crystal, symmetry, experiment, theory, atomic volume [A^3/atom]
lithium lead tin sulfide Li4PbSnS4, "P3m1, no. 156", -, HSEsol, 19.2
sodium platinum arsenide NaPtAs, "I41md, no. 109", -, r2SCAN, 21.2
KLiSc2Se4, R-3m, -, r2SCAN+rVV10, 22.9
TbCrO3 (terbium orthochromite), "Pnma, no. 62", -, PBE, 11.2
MnOs(CN)2, R-3m, -, r2SCAN, 11.3
Na2ZrSe3, C2/m, volume = 23.81 Å³/atom (diffraction), PBE, 24.5
La2IrAs2, P63/mmc, -, r2SCAN, 25.2
Ta5Nb7Re4Os4, Pmmm, -, r2SCAN, 16.4
cesium manganese tungsten chloride CsMnWCl7, "P42/mmc, no. 131", -, r2SCAN+rVV10, 25.9
manganese cobalt phosphide MnCoP2, "Pmc21, no. 26", -, r2SCAN, 11.7
zinc nickel cobalt selenide Zn3Ni3Co2Se8, "P-4, no. 81", -, r2SCAN, 21.3
barium gold tantalum oxide Ba2AuTaO6, "I4/mmm, no. 139", -, r2SCAN, 14.8
thallium manganese chromium fluoride TlMnCrF6, "F-43m, no. 216", -, PBE, 15.3
Zr3Tl intermetallic, "Pm-3n, no. 223", -, r2SCAN, 22.5
Sr2TaO3N, P42/m, -, r2SCANh, 14.7
cesium sodium tin selenide CsNaSn2Se5, "Cc, no. 9", -, r2SCAN+rVV10, 30.9
CsHg intermetallic, "P-1, no. 2", -, PBE, 52.7
monoclinic dimagnesium diborate, -, volume = 9.51 Å³/atom (diffraction), PBE0, 9.5
CuB4AsS3, Pm, -, r2SCAN, 14.8
Mn3O2S, "C2221, no. 20", -, PBE, 14.6
thallium yttrium cobalt oxide TlYCo2O6, "P21/m, no. 11", -, r2SCAN+U, 10.3
Pd3Zn2Al intermetallic, "P4/mmm, no. 123", -, r2SCAN, 14.0
zinc manganese sulfide ZnMn4S5, "P3m1, no. 156", -, r2SCAN+rVV10, 20.7
PdPb3 intermetallic, "Cmce, no. 64", -, r2SCAN, 26.1
BaGd2CoO5, Immm, volume = 14.26 Å³/atom (diffraction), r2SCAN+U, 14.3
Na5TlGa4 intermetallic, "I41/a, no. 88", -, r2SCAN, 21.0
Be5P4N10, "P-4, no. 81", -, PBE, 8.3
Cs3LiPb5 intermetallic, "I4mm, no. 107", -, r2SCAN, 47.5
iron zirconium nitride Fe3ZrN4, "Pm-3m, no. 221", -, r2SCAN, 10.3
CsAgBr2, Cmcm, volume = 33.86 Å³/atom (diffraction), r2SCAN+rVV10, 33.0
calcium gadolinium zirconium nitride CaGdZr3N5, "R3m, no. 160", -, r2SCAN, 13.1
tungsten cobalt beryllium silicide W2CoBeSi2, "Ama2, no. 40", -, r2SCAN, 11.7